Computed values

GGA-PBEsol run on ordered Ba0.5Sr0.5HfO3 (#44) finished: average volume per atom = 13.9 Å³ per atom
rev-vdW-DF2 run on CrCl3 (P3212) finished: average volume per atom = 23.6 Å³ per atom [experiment: volume 22.60 Å³/atom (diffraction)]
MACE-MPA-0+D3(BJ) (machine-learned potential) run on ordered Ba0.5Sr0.5Zr0.5Ti0.5O3 (#82) finished: average volume per atom = 13.5 Å³ per atom
PET-OMat-S (machine-learned potential) run on TiSiGe (#22) finished: average volume per atom = 15.2 Å³ per atom
r²SCAN run on CSi11 (Pmm2) finished: average volume per atom = 18.2 Å³ per atom
SevenNet-l3i5 (machine-learned potential) run on InGa3AsPSb2 (Cm) finished: average volume per atom = 27.2 Å³ per atom
LDA run on Sn6Ge8Si5C (#6) finished: average volume per atom = 23.1 Å³ per atom
PBE+D3(BJ) run on rocksalt SnP (#225) finished: average volume per atom = 21.0 Å³ per atom
LDA run on Fe (#225) (remark: doubtful) finished: average volume per atom = 9.7 Å³ per atom [experiment: volume 11.58 Å³/atom (diffraction)]
PET-MAD-S 1.6 (machine-learned potential) run on ordered Hf0.5Zr0.5C (#187) finished: average volume per atom = 12.8 Å³ per atom
SevenNet-l3i5 (machine-learned potential) run on Th2CeO6 (#71) finished: average volume per atom = 14.4 Å³ per atom
PBE+D3(BJ) run on stage-2 LiC12 finished: average volume per atom = 8.5 Å³ per atom
GGA-PBEsol run on sulvanite-type Cu3NbSe4 finished: average volume per atom = 21.9 Å³ per atom
GGA-PBEsol run on ordered GeTe0.5S0.5 (#6) finished: average volume per atom = 23.8 Å³ per atom
r²SCAN run on PbSnSe2 (#166) finished: average volume per atom = 28.4 Å³ per atom
PET-MAD-S 1.6+D3(BJ) (machine-learned potential) run on Sb2SeTe2 (#160) finished: average volume per atom = 30.7 Å³ per atom [experiment: Sb2SeTe2 (R-3m): volume 30.32 Å³/atom (302 K, diffraction)]
PET-OMat-S (machine-learned potential) run on ordered Ge0.75Si0.25 (#115) finished: average volume per atom = 22.9 Å³ per atom
GGA-PBEsol run on hydrophilite (CaCl2) finished: average volume per atom = 27.2 Å³ per atom [experiment: volume 28.09 Å³/atom (diffraction)]
GGA-PBE run on ordered In0.25Ga0.75As0.5Sb0.5 (#42) finished: average volume per atom = 28.3 Å³ per atom
PET-OMAD-S (machine-learned potential) run on ordered NbAs0.5P0.5 (#44) finished: average volume per atom = 16.4 Å³ per atom
PET-OMAD-S (machine-learned potential) run on Ga2Sc3InN6 (#8) finished: average volume per atom = 10.9 Å³ per atom
GGA-PBE run on CdHfO3 (#12) finished: average volume per atom = 14.1 Å³ per atom
RPBE run on CaAgAs (#189) finished: average volume per atom = 22.9 Å³ per atom [experiment: volume 21.32 Å³/atom (diffraction)]
GGA-PBE run on hexagonal LiO (P63/mmc) finished: average volume per atom = 8.3 Å³ per atom [experiment: volume 8.47 Å³/atom (diffraction)]
GGA-PBEsol run on zincblende Sn0.5Ge0.5 finished: average volume per atom = 28.5 Å³ per atom
SevenNet-l3i5 (machine-learned potential) run on TaNb2VP4 (#8) finished: average volume per atom = 15.5 Å³ per atom
PET-OMat-S (machine-learned potential) run on GeScSbSe2Te2 (#22) finished: average volume per atom = 28.6 Å³ per atom
PBE+D4 run on Bi2Te3-type In2Te3 (#166) finished: average volume per atom = 30.4 Å³ per atom [experiment: In2Te3 (F-43m): volume 35.18 Å³/atom (diffraction)]
SevenNet-0 (machine-learned potential) run on InAg (P4/mmm) (remark: doubtful: it relaxed to a cell whose proportions differ from the given one's by over 8%) finished: average volume per atom = 21.0 Å³ per atom
GGA-PBE run on RuAg2 (Fm-3m) finished: average volume per atom = 20.1 Å³ per atom
GGA-PBE run on ilmenite-type LiNbO3 finished: average volume per atom = 11.5 Å³ per atom [experiment: volume 11.26 Å³/atom (diffraction)]
Stillinger-Weber (force field) run on Hg4Te3Se (P-43m) finished: average volume per atom = 32.2 Å³ per atom